crystal & symmetry & functional & remark & result & measured \\
\hline
CrTa$_{2}$Re$_{2}$O$_{15}$ (chromium tantalum rhenium oxide) & C2 & DFT-HSE06 & - & calculated smallest direct band-gap energy E$_{g}$,dir 2.60 eV & - \\
TiWCS$_{2}$ & P3m1 & DFT-HSE06 & - & calculated smallest direct band-gap energy E$_{g}$,dir 1.03 eV & - \\
Ra$_{2}$PO$_{2}$N$_{2}$H & P2$_{1}$2$_{1}$2$_{1}$ & DFT-HSE06 & - & calculated smallest direct band-gap energy E$_{g}$,dir 4.51 eV & - \\
K$_{2}$Mg$_{2}$BiSb (potassium magnesium bismuth antimonide) & P4mm & DFT-HSE06 & - & calculated smallest direct band-gap energy E$_{g}$,dir 1.45 eV; calculated E$_{g}$ (with SOC) 1.00 eV & - \\
tetragonal TlInTe2 & I4/mcm & DFT-HSE06 & - & calculated smallest direct band-gap energy E$_{g}$,dir 1.08 eV; calculated E$_{g}$ (with SOC) 0.84 eV & band gap 0.86 eV (indirect) \\
Tl$_{2}$GaAlTe$_{4}$ (thallium gallium aluminum telluride) & I-42m & DFT-HSE06 & - & calculated smallest direct band-gap energy E$_{g}$,dir 0.97 eV; calculated E$_{g}$ (with SOC) 0.77 eV & - \\
Li3Ag15IBr17 & P31m & DFT-HSE06 & - & calculated smallest direct band-gap energy E$_{g}$,dir 1.78 eV & - \\
Bi$_{3}$SbTe$_{6}$ & P2$_{1}$/m & DFT-HSE06 & - & calculated smallest direct band-gap energy E$_{g}$,dir 1.00 eV; calculated E$_{g}$ (with SOC) 0.51 eV & - \\
Ga$_{2}$AlP$_{3}$ (gallium aluminum phosphide) & P3m1 & DFT-HSE06 & - & calculated smallest direct band-gap energy E$_{g}$,dir 2.83 eV & - \\
TeO$_{3}$ (tellurium trioxide) & Im-3 & DFT-HSE06 & - & calculated smallest direct band-gap energy E$_{g}$,dir 2.79 eV; calculated E$_{g}$ (with SOC) 2.78 eV; density 6.06 g cm⁻³; energy relative to competing phases 35 meV per atom & TeO3 (R-3c): density 5.07 g/cm³; TeO3 (VF3-type rhombohedral (phase I, beta-TeO3), R-3c): band gap 3.25 eV (powder) \\
W2Se3S & Cm & DFT-HSE06 & - & calculated smallest direct band-gap energy E$_{g}$,dir 1.97 eV; calculated E$_{g}$ (with SOC) 1.55 eV & - \\
Be$_{9}$C$_{3}$N$_{2}$ & I-4m2 & DFT-HSE06 & - & calculated smallest direct band-gap energy E$_{g}$,dir 2.69 eV & - \\
NaLiTe (sodium lithium telluride) & Pnma & DFT-HSE06 & - & calculated smallest direct band-gap energy E$_{g}$,dir 3.18 eV & - \\
La$_{3}$Cu$_{3}$Sb$_{4}$ (lanthanum copper antimonide) & I-43d & DFT-r2SCAN & - & calculated smallest direct band-gap energy E$_{g}$,dir 0.42 eV & - \\
perovskite dysprosium orthogallate & - & DFT-HSE06 & 4f levels left out & calculated smallest direct band-gap energy E$_{g}$,dir 5.80 eV; calculated E$_{g}$ (with SOC) 5.78 eV & - \\
Rb$_{2}$MgCl$_{4}$ (rubidium magnesium chloride) & I4/mmm & DFT-HSE06 & - & calculated smallest direct band-gap energy E$_{g}$,dir 6.38 eV; calculated E$_{g}$ (with SOC) 6.15 eV; density 2.72 g cm⁻³; energy relative to competing phases -3 meV per atom & - \\
HgMo$_{2}$Te$_{4}$ (mercury molybdenum telluride) & P-3m1 & DFT-HSE06 & - & calculated smallest direct band-gap energy E$_{g}$,dir 1.26 eV; calculated E$_{g}$ (with SOC) 1.05 eV & - \\
Ca$_{2}$Mg$_{2}$ThGe$_{3}$O$_{12}$ & Ibca & DFT-HSE06 & - & calculated smallest direct band-gap energy E$_{g}$,dir 4.90 eV & - \\
Al4SbSiTe3 & C2/m, no. 12 & DFT-HSE06 & - & calculated smallest direct band-gap energy E$_{g}$,dir 1.47 eV; calculated E$_{g}$ (with SOC) 1.24 eV & - \\
Sr6YAl(BO3)6 & R-3 & DFT-r2SCAN & - & calculated smallest direct band-gap energy E$_{g}$,dir 5.79 eV & - \\
Sn$_{3}$Ge$_{20}$ (tin germanide) & Pm-3n & DFT-HSE06 & - & calculated smallest direct band-gap energy E$_{g}$,dir 1.85 eV & - \\
Zn$_{4}$PSeSCl & Pmmn & DFT-HSE06 & - & calculated smallest direct band-gap energy E$_{g}$,dir 1.97 eV; calculated E$_{g}$ (with SOC) 1.97 eV; density 4.15 g cm⁻³; energy relative to competing phases 22 meV per atom & - \\
SmWN3 & Pna21 & DFT-HSE06 & 4f levels left out & calculated smallest direct band-gap energy E$_{g}$,dir 2.02 eV; calculated E$_{g}$ (with SOC) 1.99 eV & - \\
SrAl$_{2}$Te$_{4}$ (strontium aluminum telluride) & Fddd & DFT-HSE06 & - & calculated smallest direct band-gap energy E$_{g}$,dir 2.48 eV; calculated E$_{g}$ (with SOC) 2.26 eV & - \\